First-principles data

Al3BC3 in P6_3/mmc was studied in r²SCAN, where its energy of formation equals -0.2 eV per atom.
Ca2Ag7 in Cmcm was studied in r²SCAN, where its energy of formation equals -0.2 eV per atom. Measurements on it find a formation enthalpy of -169 kJ/mol (by solution calorimetry).
Within r²SCAN+rVV10, SiS in Cmc2_1 is found to have an energy of formation of -0.5 eV per atom.
Within r²SCAN, La8Hf15Ir16Pt in P-4m2 is found to have an energy of formation of -0.9 eV per atom.
Within r²SCAN, Ti3C2 in C2/m is found to have an energy of formation of -0.8 eV per atom.
CdAs2 in P2_1/c was studied in r²SCAN+rVV10, where its energy of formation equals -0.1 eV per atom. In experiments on CdAs2 (I4122), the formation enthalpy is -4.2 kcal/mol (298 K).
Within r²SCAN, rock-salt ZrS in Fm-3m (no spin) is found to have an energy of formation of -1.6 eV per atom.
Within r²SCAN, ordered Mg0.2Cd0.8O in I4/m is found to have an energy of formation of -1.6 eV per atom.
EuH in Fm-3m was studied in r²SCAN, where its energy of formation equals -0.5 eV per atom.
PdCd8Zn7Si16P32 in I-4 was studied in r²SCAN, where its energy of formation equals -0.3 eV per atom.
Within r²SCAN+D4, Hg2TeBr3 in P2_1/c is found to have an energy of formation of -0.5 eV per atom.
Rb2(SeH)I in P2_1/m was studied in r²SCAN+rVV10, where its energy of formation equals -1.2 eV per atom.
Within r²SCAN, Tb4RuGa12 in Im-3m is found to have an energy of formation of -0.6 eV per atom.
Within r²SCAN+rVV10, Mg2TeO5 in C2/c is found to have an energy of formation of -2.2 eV per atom.
Within r²SCAN, Cu2MgSnSe4 in Pmn2_1 is found to have an energy of formation of -0.6 eV per atom.
Within r²SCAN, Li2PbSiO4 in P3_121 is found to have an energy of formation of -2.3 eV per atom.
CaSnTeO6 in P312 was studied in r²SCAN+rVV10, where its energy of formation equals -2.0 eV per atom.
Within r²SCAN+U, KLi3Fe(C2O4)3 in R-3c is found to have an energy of formation of -1.7 eV per atom.
Tl5Re6Se8Cl7 in R3c was studied in r²SCAN+rVV10, where its energy of formation equals -0.8 eV per atom.
Within vdW-DF-cx, Nb3Se2 in I4/mmm is found to have an energy of formation of -0.6 eV per atom.
(NO2)8Au(AsF6)7F6 in P-1 was studied in r²SCAN+rVV10, where its energy of formation equals -1.6 eV per atom.
Within r²SCANh, Ca7BiSi8Te8O48 in P312 is found to have an energy of formation of -2.2 eV per atom.
Within r²SCAN, Mn3AlC in Pm-3m is found to have an energy of formation of -0.2 eV per atom.
CuAlTeS in Cc was studied in HSE, where its energy of formation equals -0.7 eV per atom.